DFT results

Q: What does PBEsol give for VFeBi intermetallic [#216] (remark: without LO-TO splitting)?
A: The highest zone-center phonon is 255 cm-1.

Q: What does PET-OMAD-S (machine-learned potential) give for zirconium trialuminide [#221] (lattice fixed to that of ZrIr$_{3}$) (remark: without LO-TO splitting)?
A: The highest zone-center phonon is 380 cm-1.

Q: What does PBEsol give for antifluorite lithium selenide (remark: without LO-TO splitting)?
A: The highest zone-center phonon is 352 cm-1.

Task: estimate the PBEsol result for TaWNbRu intermetallic [#216] (remark: without LO-TO splitting).
Answer: highest zone-center phonon 246 cm-1

Q: What does PBEsol give for CuBr [P63mc] (remark: without LO-TO splitting)?
A: The highest zone-center phonon is 183 cm-1.
Measurements on CuBr (F-43m) find a highest zone-centre phonon of 138 cm⁻¹ (single crystal, 80 K, Raman).

Q: What does PET-OMAD-S (machine-learned potential) give for NaH [Fm-3m] (at 6 GPa) (remark: without LO-TO splitting)?
A: The highest zone-center phonon is 599 cm-1.
In experiments on NaH (Fm-3m) at ambient pressure, the highest zone-centre phonon is 500.3 cm⁻¹ (powder, zone-centre TO phonon).

Task: estimate the PET-OMAD-S (machine-learned potential) result for calcite lutetium borate [#167] (remark: without LO-TO splitting).
Answer: highest zone-center phonon 1193 cm-1

Task: estimate the PBEsol result for antifluorite potassium telluride (ε_[001] = +2%, uniaxial) (remark: without LO-TO splitting).
Answer: highest zone-center phonon 112 cm-1

Q: What does PBEsol give for CuRh [P-3m1] (on the lattice of RuRh) (remark: without LO-TO splitting)?
A: The highest zone-center phonon is 228 cm-1.

Q: What does PBEsol give for HfNbN (hafnium niobium nitride) [#129] (remark: without LO-TO splitting)?
A: The highest zone-center phonon is 549 cm-1.

Task: estimate the PBEsol result for HgZnTe$_{2}$ (mercury zinc telluride) [#115] (remark: without LO-TO splitting).
Answer: highest zone-center phonon 175 cm-1

Task: estimate the PBEsol result for CdHgS2 [P3m1] (remark: without LO-TO splitting).
Answer: highest zone-center phonon 291 cm-1

Q: What does PBEsol give for rock-salt CaS [Fm-3m] (remark: without LO-TO splitting)?
A: The highest zone-center phonon is 231 cm-1.
When it is measured, the highest zone-centre phonon is 229 cm⁻¹ (single crystal, infrared reflection).

Q: What does LDA give for zinc blende SiGe (remark: without LO-TO splitting)?
A: The highest zone-center phonon is 416 cm-1.
Experimentally, Si0.5Ge0.5 (diamond-type random alloy, Fd-3m) has a highest zone-centre phonon of 490 cm⁻¹ (film, 300 K, Raman scattering).

Q: What does PBEsol give for CdZn$_{2}$SeTe$_{2}$ [#119] (remark: without LO-TO splitting)?
A: The highest zone-center phonon is 195 cm-1.

Task: estimate the PBEsol result for HfPtSi (hafnium platinum silicide) [#216] (remark: without LO-TO splitting).
Answer: highest zone-center phonon 264 cm-1

Task: estimate the PBEsol result for half-Heusler HfNiSn [F-43m] (+1.2% biaxial strain in the (001) plane) (remark: without LO-TO splitting).
Answer: highest zone-center phonon 224 cm-1

Q: What does PBEsol give for TiSiC$_{2}$ [#160] (remark: without LO-TO splitting)?
A: The highest zone-center phonon is 754 cm-1.

Q: What does PET-OMat-S (machine-learned potential) give for Hf$_{2}$CuAl intermetallic [#123] (remark: without LO-TO splitting)?
A: The highest zone-center phonon is 283 cm-1.

Task: estimate the r²SCAN result for rock salt scandium monoselenide (remark: without LO-TO splitting).
Answer: highest zone-center phonon 238 cm-1

Task: estimate the PBEsol result for AlNi intermetallic [#166] (remark: without LO-TO splitting).
Answer: highest zone-center phonon 356 cm-1

Task: estimate the PBEsol result for NbIr intermetallic [#51] (remark: without LO-TO splitting).
Answer: highest zone-center phonon 220 cm-1

Q: What does PET-OMAD-S (machine-learned potential) give for molybdenum phosphide [#187] (ε_[11$\bar{2}$0] = -1%, uniaxial) (remark: without LO-TO splitting)?
A: The highest zone-center phonon is 402 cm-1.
Experimentally, unstrained MoP (P-6m2) has a highest zone-centre phonon of 409 cm⁻¹ (single crystal, Raman at room temperature).

Q: What does PET-OMAD-S (machine-learned potential) give for minrecordite CaZnC$_{2}$O$_{6}$ (remark: without LO-TO splitting)?
A: The highest zone-center phonon is 1398 cm-1.

Task: estimate the LDA result for VRuSi (vanadium ruthenium silicide) [#216] (remark: without LO-TO splitting).
Answer: highest zone-center phonon 298 cm-1

Q: What does PET-MAD-S 1.6 (machine-learned potential) give for Cu3Au-type HfIr$_{3}$ (remark: without LO-TO splitting)?
A: The highest zone-center phonon is 177 cm-1.

Task: estimate the MACE-MPA-0 (machine-learned potential) result for AlB2-type tantalum diboride (+3.6% shear, axes [1$\bar{1}$00] and [0001]) (remark: without LO-TO splitting).
Answer: highest zone-center phonon 745 cm-1

Q: What does PBEsol give for InGa$_{3}$P$_{4}$ (indium gallium phosphide) [#115] (remark: without LO-TO splitting)?
A: The highest zone-center phonon is 368 cm-1.

Q: What does LDA give for VZn$_{3}$ intermetallic [#221] (pressure: 8 GPa) (remark: without LO-TO splitting)?
A: The highest zone-center phonon is 314 cm-1.

Task: estimate the PET-OMAD-S (machine-learned potential) result for GaAlP2 [P3m1] (remark: without LO-TO splitting).
Answer: highest zone-center phonon 430 cm-1

Task: estimate the r²SCAN result for Cu$_{2}$RhPt intermetallic [#99] (remark: without LO-TO splitting).
Answer: highest zone-center phonon 244 cm-1

Task: estimate the MACE-MPA-0 (machine-learned potential) result for HfTaCN [#123] (lattice fixed to that of TiTaCN) (remark: without LO-TO splitting).
Answer: highest zone-center phonon 637 cm-1